DFT results

r²SCAN run on SnTiBa2O6 in P4/mmm, tetragonal finished: cell length a = 5.744 Å, cell parameter along the c axis = 4.079 Å, density ρ = 6.630 g/cm3, mean NN distance = 2.176 Å, shortest Ba–neighbor distance in the first coordination shell = 2.872 Å, maximum first-shell bond length around barium = 2.878 Å
r²SCAN run on LiAsF6 (lithium hexafluoroarsenate) in R-3, rhombohedral, biaxially strained by +0.8% in the (0001) plane (remark: doubtful: two programs disagree under PBEsol) finished: cell length a = 4.927 Å; vs measured: unstrained LiAsF6 (R-3): a = 5.016, c = 13.028 Å (powder XRD)